Computed values

Calculations on CdAl2GeN4 in I-42m with PET-OMat-S (machine-learned potential) (remark: without LO-TO splitting) yield a highest-frequency Γ mode without LO–TO splitting of 695 1/cm.
Calculations on C49 zirconium disilicide (biaxially strained by -3% in the (001) plane) with LDA yield a density of states N(E) averaged over approximately EF ± 0.2 eV of 0.208 states/eV per atom, an E_strain of 25.46 meV atom⁻¹ and a mean biaxial stress (tension positive) of -8.842 GPa.
With r2SCAN, we obtain for LaSc2InN4 in I4/mmm a D_calc of 6.022 g cm⁻³, an average nearest-neighbor distance of 2.309 Å, a lattice parameter a of 4.856 Å, a lattice parameter c of 9.345 Å and a mean distance d_avg of the 6 nearest atoms from the La site of 2.432 Å.
With PBEsol, we obtain for half-Heusler niobium iron antimonide (biaxially strained by -3% in the (001) plane) a lowest zone-center optical phonon frequency (negative if imaginary) of 194.1 1/cm, an isotropic average of the lattice thermal conductivity tensor at 300 K of 31.95 W/m·K, a basal-plane (⊥ c) lattice thermal conductivity at T = 300 K of 34.01 W/m·K, a lattice thermal conductivity κL along c at 300 K of 27.84 W/m·K and an isotropic average of the lattice thermal conductivity tensor at 300 K in the absence of isotopic disorder of 32.28 W/m·K. Measurements on unstrained NbFeSb (F-43m) find a thermal conductivity of 17 W/(m K) (polycrystal, 295 K) and a thermal conductivity of 14 W/(m K) (polycrystal, 295 K, laser flash).
With LDA, we obtain for KNaCdSe2 in I-4m2 (constrained to the KNaCdTe2 lattice) a theoretical lowest direct bandgap of 0.831 eV.
With SevenNet-0 (machine-learned potential), we obtain for Hf2RuSi2 in Immm a K0 of 178 GPa.
Calculations on Cu5Al in F-43m (constrained to the Cu5Sn lattice) with r2SCAN yield an average nearest-neighbor distance of 2.560 Å and a mean distance d_avg of the 16 nearest atoms from the Al site of 2.870 Å.
With LDA, we obtain for W2SiGe in Cmmm a density of states N(E) averaged over approximately EF ± 0.2 eV of 0.655 states/eV per atom and a mean carrier speed at the Fermi energy of 6.703 10⁵ m/s.
Calculations on Fe5Ge in Cmmm with r2SCAN yield a magnetic moment of 2.18 μ_B/atom.
Calculations on Be2SeTe in I-42d with HSE06 yield a theoretical lowest direct bandgap of 2.973 eV.
Calculations on AgNi4Sn in F-43m with optB86b-vdW yield a density of states N(E) averaged over approximately EF ± 0.2 eV of 1.100 states/eV per atom.
Calculations on WVZrSnS8 in P-1 with HSE06 yield a K0 of 41 GPa.
Calculations on TiTaWAl in P4mm with PBEsol yield a density of states N(E) averaged over approximately EF ± 0.4 eV of 0.567 states/eV per atom and a highest Γ-point phonon frequency of the simulation cell of 331.4 1/cm.
With PBEsol+DMFT, we obtain for BaSrLaRuO6 in R3 (uniaxial strain ∥ [11-20]: +3%) (remark: not the ground state) a long-time d-shell moment in the paramagnet (maximum over sites) of 2.401 μ_B and a largest equal-time local magnetic moment of any d shell of 2.710 μ_B.
With HISS, we obtain for CsK3H4 in I4/mmm (+0.8% biaxial strain in the (001) plane) a theoretical lowest direct bandgap of 3.974 eV.
Calculations on CdZnPb2As4 in I-4 (constrained to the CdZnPb2Sb4 lattice) with PBEsol yield a lowest zone-center optical phonon frequency (negative if imaginary) of 50.42 1/cm.
With MGGAC, we obtain for PbSiTeO6 in P312 a hole conductivity effective mass (directional harmonic mean) of 0.650 m₀.
With WC, we obtain for La2CoNi5Cu4 in Cmmm (remark: doubtful: it includes the strain energy of another functional's geometry) an energy of mixing ΔE_mix (reference states: LaNi3Cu2 and LaCo3Cu2, both in space group P6/mmm) of 17.02 meV atom⁻¹.
With PET-OMat-S (machine-learned potential), we obtain for KCoO2 in P4/nmm (biaxially strained by -2% in the (001) plane) (remark: not the ground state) an E_strain of 6.453 meV atom⁻¹ and a mean biaxial stress (tension positive) of -3.501 GPa.
With HSE06, we obtain for CaBi2SnO6 in R3 (uniaxial strain ∥ [11-20]: +0.5%) a theoretical lowest direct bandgap of 4.401 eV.
Calculations on CdZn3S3Te in P3m1 with r2SCAN yield a cell volume per atom of 23.2 A^3/atom.
Calculations on Sn2HgO2Cl2 in C2/m with LDA yield a theoretical lowest direct bandgap of 1.924 eV.
Calculations on ZnGeN2 (zinc germanium nitride) in R-3m with AM05 yield a theoretical Eg of 0.78 eV. Measurements on ZnGeN2 (orthorhombic, Pna21) find a band gap of 3.3 eV.
With PBEsol, we obtain for GaAl2N3 in I-4m2 a cell volume per atom of 10.8 A^3/atom.
Calculations on VFeCoGa in F-43m with LDA yield a cell volume per atom of 11.1 A^3/atom.
Calculations on MgPt6Sn in P4/mmm (constrained to the MgPt6Al lattice) with HSE03+SOC yield a density of states N(E) averaged over approximately EF ± 0.2 eV of 0.528 states/eV per atom.
With PET-MAD-S 1.6 (machine-learned potential), we obtain for WMoGeSi3 in Amm2 a cell volume per atom of 13.7 A^3/atom.
Calculations on AuGaSTe in I2_12_12_1 with PBEsol yield a formation energy of -0.23 eV/atom.
With LDA, we obtain for Ba3SrGe2Te8 in Pm a me* of 0.49 m₀.
With PBEsol, we obtain for MoRuNi2 in I-4m2 a single-crystal elastic constant C13 of 226.4 GPa, a single-crystal elastic constant C33 of 410.7 GPa, a single-crystal elastic constant C44 of 140.2 GPa, a ħω_p (directional average) of 4.340 eV, a bare in-plane plasma frequency ωp,ab of 4.268 eV and a Drude plasma frequency for light polarized along c of 4.480 eV.
Calculations on LuIr2B2N in I4/mmm with HSE06 yield a cell volume per atom of 12.0 A^3/atom.
With PBEsol, we obtain for ZrAg5 in Cmmm (remark: without LO-TO splitting) a highest-frequency Γ mode without LO–TO splitting of 174 1/cm.